## GaCs$_{2}$BSe$_{6}$ in P2$_{1}$
AM05 results
volume per atom: 32.5 A^3/atom

## TiHfCl$_{8}$ in P2
PBE+D3(BJ) results
volume per atom: 26.4 A^3/atom

## GeSiO4 in I41md
GGA-PBEsol results
volume per atom: 8.6 A^3/atom

## GaAlO3 in R3c
GGA-PBEsol results
volume per atom: 9.1 A^3/atom

## PdAg$_{2}$O$_{2}$ in Immm
GGA-PBE results
volume per atom: 14.2 A^3/atom
measured: volume 13.56 Å³/atom (diffraction)

## Cu8O2SeS in F-43m
GGA-PBEsol results
volume per atom: 16.3 A^3/atom

## scheelite-type VLuO$_{4}$
r²SCAN results
volume per atom: 11.4 A^3/atom
measured: VLuO4 (I41/amd): volume 12.80 Å³/atom (298 K, diffraction)

## orthorhombic PbCsBr$_{3}$ in Pnma
PET-MAD-S 1.6 (machine-learned potential) results
volume per atom: 38.5 A^3/atom
measured: volume 39.66 Å³/atom (293 K, diffraction)

## ZrHf in R$\bar{3}$m
GGA-PBE results
volume per atom: 22.9 A^3/atom

## Sr3ZrSn2O9 in Cmmm
PW91 results
volume per atom: 14.3 A^3/atom

## NiFe7N2 in P4/mmm
PET-OMat-S (machine-learned potential) results
volume per atom: 10.9 A^3/atom

## La2HfTiO7 in Imma
GGA-PBE results
volume per atom: 13.8 A^3/atom